Q: What does r²SCAN give for BaSrGe [Pnma]?
A: The mean atomic volume is 36.5 Å³/atom.

Task: estimate the HSE06+D3 result for cadmium hydroxychloride [R-3m].
Answer: mean atomic volume 15.3 Å³/atom
In the lab, Cd(OH)Cl (P63mc) shows a volume of 14.87 Å³/atom (diffraction).

Q: What does r²SCAN give for PrRu2Si2 [Fddd]?
A: The mean atomic volume is 18.6 Å³/atom.

Q: What does r2SCAN+rVV10 give for IrOsSbTeS2 [P21]?
A: The mean atomic volume is 18.4 Å³/atom.